We ran AM05 on trigonal NaTl2CrCl6 (No. 164) and found that its largest spin moment on one atom is 2.956 μB.

When Ca2NiTe4O10Cl2 (P-1) is calculated with TM, the largest spin moment on one atom is 1.595 μB.

When the (001) facet of orthorhombic EuHfS3 (No. 62) (12.9 Å film) is calculated with PBEsol, the largest spin moment on one atom is 6.745 μB.

When the (001) surface of V4SiSe8 (F-43m) (5.0 Å film) is calculated with r2SCAN, the largest spin moment on one atom is 1.931 μB.

When a Mn-for-Ge substitution in spinel Ni2GeO4 (1 in 8) is calculated with r²SCAN+rVV10 (remark: doubtful: the result may have an error that comes from the set-up or the analysis), the largest spin moment on one atom is 3.138 μB.

We ran HSE06 on the (100) facet of monoclinic CuNiO2 (No. 12) (9.7 Å film) (remark: doubtful) and found that its largest spin moment on one atom is 1.659 μB.

When In2V2O7 (C2/m) is calculated with AM05, the largest spin moment on one atom is 0.957 μB.

We ran r²SCAN+rVV10 on orthorhombic Ag2CrGaF8 (No. 65) and found that its largest spin moment on one atom is 2.518 μB.

We ran optPBE-vdW on orthorhombic Cs2Mn3Te4 (No. 72) (remark: not the ground state) and found that its largest spin moment on one atom is 4.279 μB.

We ran HSE06 on the (100) surface of GdCuOSe (P4/nmm) (7.8 Å film) and found that its largest spin moment on one atom is 6.932 μB.

We ran HSE06 on the (10-10) facet of trigonal Ba3MnSb2O6 (No. 164) (10.0 Å film) and found that its largest spin moment on one atom is 4.090 μB.

We ran r²SCAN+rVV10 on a 2D sheet of orthorhombic TlCrO2Cl2 (No. 25) (1 layer) and found that its largest spin moment on one atom is 2.628 μB.

When NiWO4 (P2/c) is calculated with mTASK, the largest spin moment on one atom is 1.714 μB. Experimentally, NiWO4 (P2/c) has an ordered moment of 2.25 μB (for Ni, by neutron diffraction, on a single crystal).

We ran PBEsol on a Ge-for-As substitution (site 1 of 2) in tetragonal Ba8AgAs5 (No. 82) (10% Ge) (remark: doubtful: differences from other cells or methods may come from unequal k-meshes, smearings or other settings) and found that its largest spin moment on one atom is 0.436 μB.

We ran r²SCAN+rVV10 on monoclinic Na2CoSnO4 (No. 10) and found that its largest spin moment on one atom is 2.631 μB.

We ran r²SCAN+rVV10 on a Fe-for-Ge substitution in α-GeTe (No. 160) (12.5% Fe) and found that its largest spin moment on one atom is 3.380 μB.

We ran r2SCAN on the (001) facet of triclinic Mn2CuAs2O8 (No. 2) (6.2 Å film) and found that its largest spin moment on one atom is 4.220 μB.

When the (010) facet of orthorhombic MgVO3 (No. 63) (10.1 Å film) is calculated with PBEsol, the largest spin moment on one atom is 0.782 μB.

When tetragonal PuOCl (No. 129) is calculated with PBEsol+U+SOC, the largest spin moment on one atom is 4.794 μB and the largest orbital moment on one atom, in size is 1.777 μB.

When rhombohedral Ba2PrSbO6 (No. 148) is calculated with r2SCAN, the largest spin moment on one atom is 1.895 μB.

We ran PBEsol on monoclinic Gd2ZnO4 (No. 12) and found that its largest spin moment on one atom is 6.847 μB.

We ran HSE06 on the (110) facet of orthorhombic Fr2Ni3S4 (No. 69) (5.1 Å film) and found that its largest spin moment on one atom is 0.833 μB.

We ran PBEsol on monoclinic RbEuAsS3 (No. 14) and found that its largest spin moment on one atom is 6.776 μB.

When the (001) facet of orthorhombic FeTi2O5 (No. 63) (10.0 Å film) is calculated with HSE06, the largest spin moment on one atom is 3.503 μB.